DFT results

## tetragonal Ga<sub>2</sub>TeS (space group P4/mmm), P = 1 GPa
DFT (PBEsol) results
atomic volume: 20.9 Å³ per atom

## trigonal K<sub>3</sub>NaSe<sub>2</sub>O<sub>8</sub>, +3% [1-100] uniaxial strain
r2SCAN meta-GGA results
average lateral strain: -0.609 %

## trigonal Mo<sub>4</sub>Se<sub>3</sub>Te<sub>5</sub> (space group P3m1)
rev-vdW-DF2 results
remark: doubtful: the gap is so narrow that the bands may be crossed or inverted
calculated minimum direct band gap: 0.838 eV

## trigonal HgZn<sub>2</sub>SeTe<sub>2</sub> (space group P3m1)
DFT (PBEsol) results
E<sub>f</sub>: -0.34 eV/atom

## trigonal Sc<sub>2</sub>GaAlN<sub>4</sub> (space group P3m1), -2% (0001) biaxial strain
DFT (PBEsol) results
unit cell dimension a: 3.251 Å
c: 10.69 Å
theoretical density: 4.116 g/cm^3
average nearest-neighbor distance: 1.964 Å
min. Ga–1NN distance: 1.967 Å
longest Ga–X distance (X = first-shell neighbor): 1.974 Å

## MoWSe<sub>4</sub>, two-dimensional crystal
HSE06@PBE results
CBM depth below vacuum: 3.23 eV

## cubic CuCo<sub>5</sub>O<sub>8</sub> (space group F-43m)
DFT (PBEsol) results
calculated E<sub>gap</sub>: 0.00 eV

## orthorhombic CoPd<sub>3</sub>Si<sub>8</sub> (space group Cmmm), in the unit cell of CoNi<sub>3</sub>Si<sub>8</sub>
DFT (PBE) results
calculated E<sub>gap</sub>: 0.00 eV

## rhombohedral Li<sub>2</sub>NbBiO<sub>6</sub> (space group R3), +2.4% (0001) biaxial strain
DFT (PBEsol) results
E(ε) − E(0): 6.968 meV per atom
⟨σ<sub>∥</sub>⟩ (tension positive): 4.208 GPa

## GaS, two-dimensional crystal, in the unit cell of GaSe
DFT (PBEsol) results
remark: without LO-TO splitting
highest optical phonon frequency at Γ: 328 1/cm

## Ti4Ni4GeSi3 (space group Pm), at 8 GPa
DFT (PBEsol) results
atomic volume: 12.5 Å³ per atom

## La2MnFeO6 (space group Fm-3m)
DFT (PBE) results
remark: doubtful
magnetization M: 0.10 μ_B/atom

## orthorhombic Cd<sub>3</sub>Mg<sub>4</sub>O<sub>7</sub> (space group Imm2), +0.5% [010] uniaxial strain
r2SCAN meta-GGA results
calculated E<sub>gap</sub>: 1.68 eV

## rhombohedral Cd<sub>2</sub>SSe (space group R-3m)
DFT (PBE) results
atomic volume: 22.2 Å³ per atom

## LiFe2ZnAs2 (space group Pmma), -1% biaxial strain in the (001) plane
DFT-LDA results
density of states within about 0.4 eV of the Fermi energy: 0.613 states/eV per atom

## monoclinic NiCuSe<sub>2</sub>S<sub>2</sub> (space group P2/m), +2.25% shear deformation between [010] and [100]
DFT (PBEsol) results
calculated E<sub>gap</sub>: 0.00 eV

## orthorhombic MgZn<sub>3</sub>O<sub>4</sub> (space group Amm2)
WC results
calculated minimum direct band gap: 1.186 eV
experimental value: Mg0.25Zn0.75O (alloy, wurtzite, P63mc): band gap = 3.8 eV (film, 300 K, optical absorption)

## monoclinic SnPtS<sub>2</sub>Se<sub>2</sub> (space group P2/m)
PBE+D3(BJ) results
E<sub>f</sub>: -0.46 eV/atom

## Ga5AlP3As3 (space group Cm), +1% uniaxial strain along [100]
PET-OMat-S (machine-learned potential) results
atomic volume: 22.4 Å³ per atom

## orthorhombic BaSrTiSnO<sub>6</sub> (space group Pmmm), -1.2% (100) biaxial strain
DFT-LDA results
longest Sr–X distance (X = first-shell neighbor): 2.791 Å
ε<sub>zz</sub> (z normal to the (100) plane): 0.780 %

## In5PAs2Sb2 (space group R3m)
PET-OMat-S (machine-learned potential) results
elastic stiffness constant C<sub>44</sub>: 17.93 GPa

## orthorhombic LuEu<sub>2</sub>Rh<sub>2</sub>Si<sub>3</sub> (space group Cmcm)
PBE+U results
magnetization M: 1.77 μ_B/atom

## rhombohedral Sb<sub>3</sub>InS<sub>3</sub>Se<sub>3</sub> (space group R3m)
PBE+D3(BJ) results
theoretical density: 5.495 g/cm^3
average nearest-neighbor distance: 2.736 Å
unit cell dimension a: 3.943 Å
c: 54.74 Å
mean distance between the antimony site and the 6 closest atoms: 2.824 Å

## hexagonal Ni<sub>4</sub>GePt (space group P-6m2), in the unit cell of Ni<sub>4</sub>GeSi
r2SCAN meta-GGA results
density of states within about 0.2 eV of the Fermi energy: 1.006 states/eV per atom